DFT results

SevenNet-0 (machine-learned potential) gives Al<sub>2</sub>Cd<sub>2</sub>MgCa [P-3m1] an E<sub>f</sub> of -0.17 eV atom⁻¹. LDA predicts that Au<sub>3</sub>Ta<sub>5</sub> [P4/mmm] has an E<sub>f</sub> of -0.11 eV atom⁻¹. vdW-DF2 predicts that AuZr<sub>4</sub>C<sub>2</sub>As [P-6m2] (remark: doubtful: it includes the strain energy of another functional's geometry) has an E<sub>f</sub> of -0.81 eV atom⁻¹. SevenNet-l3i5 (machine-learned potential) gives stillwellite-type calcium borophosphate an E<sub>f</sub> of -2.66 eV atom⁻¹. OFR2 gives InPt<sub>2</sub>U [I4/mmm] (remark: doubtful: it includes the strain energy of another functional's geometry) an E<sub>f</sub> of -0.60 eV atom⁻¹. RPA@r²SCAN predicts that Hf<sub>4</sub>N<sub>3</sub> [R-3m] has an E<sub>f</sub> of -1.58 eV atom⁻¹. mBEEF predicts that ZnCuAgY<sub>3</sub>Al<sub>3</sub> [P-6] (remark: doubtful: it includes the strain energy of another functional's geometry) has an E<sub>f</sub> of -0.53 eV atom⁻¹. r2SCAN predicts that tetragonal perovskite potassium niobium oxide has an E<sub>f</sub> of -2.83 eV atom⁻¹. In the lab, KNbO3 (orthorhombic perovskite, Amm2) shows a formation enthalpy of -1336 kJ/mol (powder, 298 K, oxide melt solution calorimetry with thermochemical cycle). r2SCAN predicts that Sn<sub>2</sub>NiCu<sub>3</sub>Au<sub>2</sub> [Amm2] has an E<sub>f</sub> of 0.04 eV atom⁻¹. PET-OMat-S (machine-learned potential) gives Sc5Pt4Ga [P4/mmm] an E<sub>f</sub> of -1.10 eV atom⁻¹. r2SCAN predicts that MnCo<sub>2</sub>Fe<sub>3</sub> [P-3m1] has an E<sub>f</sub> of -0.06 eV atom⁻¹. PBEsol gives Al<sub>4</sub>InSb<sub>2</sub>As<sub>3</sub> [I-4m2] an E<sub>f</sub> of -0.24 eV atom⁻¹.